First-principles data

PdMgTe (F4̄3m, No. 216) was studied in r2SCAN, where its magnetic moment equals 0.00 Bohr magnetons per atom.

Within r2SCAN, ZnCd₂Ca (Cmcm, No. 63) is found to have an atomic volume of 22.4 A^3/atom.

Within HSE06, Ti₂Sc₂O₇ (C2/m, No. 12) is found to have a theoretical Eg (direct) of 5.59 eV.

GaZnAgSe₃ (Cm, No. 8) was studied in the study of doping limits (r2SCAN, against HSE06's band edges), where its n-type dopability limit below the conduction-band minimum (CBM) equals 0.20 eV and its E_pin(p-type) − E_VBM equals -0.11 eV.

CaTe3O8 (C2/c) was studied in r2SCAN, where its shear modulus G equals 46 GPa and its Young's modulus equals 112 GPa.

Within r2SCAN, a neutral selenium vacancy defect (Vac_Se) in SnCu₂BaSe₄ (Ama2, No. 40) is found to have a net magnetic moment of the vacancy supercell relative to the pristine supercell of 0.00 μ_B.

Within r2SCAN+rVV10, TcCu₂Cl₆ (R3̄, No. 148) is found to have a noncollinear (NCL) energy gain ΔE vs. the lowest collinear (CL) state of 0.6 meV per magnetic atom, a frozen-geometry noncollinear (NCL) energy gain of 0.9 meV per magnetic atom, an energy lowering from the most stable planar or collinear to a non-coplanar spin structure of 0.0 meV per magnetic atom, an energy gain of the lowest magnetic state found (collinear or noncollinear) over the trial's own order of 0.6 meV per magnetic atom, an angle between the closest noncollinear magnetic moments of 120 deg and a m_net per magnetic atom (spins free to rotate) of 0.00 μ_B.

ScBiO₄ (100) (P2/c, No. 13) was studied in PBEsol, where its surface energy equals 0.98 J m-2.

Within RPBE, the (111) surface of rock-salt InSe (Fm-3m) (remark: relaxed again to a volume 9% larger than its try's) is found to have a CO adsorption energy (RPBE) of -0.02 eV.

Al₃₂Zr₈C₃₂O (P3m1, No. 156) (no spin) was studied in r2SCAN, where its calculated density equals 3.85 g/cc, its cohesive energy per atom equals 5.95 eV/atom and its electronic DOS g(EF) equals 0.242 per eV per atom.

Within r2SCAN, PtCo₄ (101) (I4/m, No. 87) is found to have a work function Φ of 4.31 eV.

Within r2SCAN, NaC₂N₃ (P2₁/c, No. 14) is found to have a magnetic moment of 0.00 Bohr magnetons per atom.

Within r2SCAN, the (331) surface of ScPd6Sn (Fm-3m) is found to have a surface energy of 1.62 J m-2.

Within r2SCAN+rVV10, Ge₇OsTe₁₆ (I4̄, No. 82) is found to have a shear modulus G of 13 GPa and a Young's modulus of 32 GPa.

Within r2SCAN+rVV10, ordered MgTe₀.₅Se₀.₅ (R3m, No. 160) is found to have an equilibrium crystal shape (ECS) flatness of 1, an average surface energy of the equilibrium crystal shape of 0.499 J m-2 and a sphericity of the equilibrium crystal shape of 0.90.

Interstitial Fe in Sr3CaO4 (Pm-3m) was studied in r2SCAN, against HSE06's band edges, where its donor ionization energy ΔED from the conduction band edge equals 0.61 eV, its acceptor level above the VBM equals 4.25 eV and its deepest defect energy level (above the VBM or below the CBM, whichever is closer) equals 2.16 eV.

TbAsO4 (I41/amd) was studied in the study of doping limits (r2SCAN, against HSE06's band edges), where its n-type dopability limit below the conduction-band minimum (CBM) equals 0.53 eV.

Within RPBE, Ti₂SiC MAX phase (101̄0) is found to have an adsorption energy of atomic hydrogen at the GGA-RPBE level of 0.029 eV.

Within r2SCAN, Sc₃Se (Cmcm, No. 63) is found to have a calculated density of 4.17 g/cc, an energy relative to competing phases of 25 meV atom⁻¹, a cohesive energy per atom of 4.55 eV/atom and an electronic DOS g(EF) of 0.60 per eV per atom.

Fe₄CaO₆ (Cmcm, No. 63) was studied in r2SCAN, where its calculated density equals 5.21 g/cc, its energy relative to competing phases equals 37 meV atom⁻¹ and its cohesive energy per atom equals 5.30 eV/atom.

GeTe7S8O32 (P1) was studied in HSE06, where its magnetic moment equals 0.00 Bohr magnetons per atom.

Within r2SCANh, ordered Mg₀.₂₅Hg₀.₇₅Se (P4̄3m, No. 215) is found to have a theoretical band gap of 0.76 eV.

Within r2SCAN, the (10-17) surface of PdCu6 (R-3m) (remark: on (10−17), next to Cu and Pd) is found to have a kinetic barrier to dissociation of surface-bound H₂ with the r2SCAN meta-GGA of 0.28 eV, a r²SCAN barrier height Eb for dissociative chemisorption of gaseous H₂ of 0.03 eV, a r2SCAN dissociative adsorption energy of H₂ (adjacent fragments) of -0.63 eV and a r2SCAN saddle-point energy for H₂ dissociation of 0.03 eV.

Sc₂MgS₄ thiospinel was studied in HSE06, where its theoretical band gap equals 2.62 eV. As measured, it has a band gap of 3.0 eV (powder, 300 K, optical).

Sr3In3Al (Imm2) was studied in r2SCAN+rVV10, where its magnetic moment equals 0.00 Bohr magnetons per atom.

BeCdGe2As4 (I-4) was studied in r2SCAN, where its magnetic moment equals 0.00 Bohr magnetons per atom.

PtRuV₂ (Cmmm, No. 65) was studied in r2SCAN, where its calculated density equals 11.98 g/cc, its energy relative to competing phases equals 41 meV atom⁻¹, its cohesive energy per atom equals 5.79 eV/atom and its electronic DOS g(EF) equals 0.57 per eV per atom.

Within r2SCAN+U, NaFeMo2O8 (C2/c) is found to have an incompressibility of 39 GPa.

Interstitial Li in Ba4(CN2)N2 (Pnma) was studied in r2SCAN, where its relaxation volume of one Li interstitial equals 37.5 Å³ and its M_tot(host cell + one Li atom) − M_tot(host cell) equals 0.00 μ_B.

Within r2SCAN, Ir₃Mg₂Si (011̄5) (R3̄m, No. 166) is found to have a work function Φ of 4.34 eV.

Zn₅Ni₆Y₃ (Immm, No. 71) was studied in r2SCAN, where its atomic volume equals 15.5 A^3/atom.

Ca₄As₂S (100) (I4̄2d, No. 122) was studied in r2SCAN (remark: may be polar), where its surface energy equals 1.00 J m-2.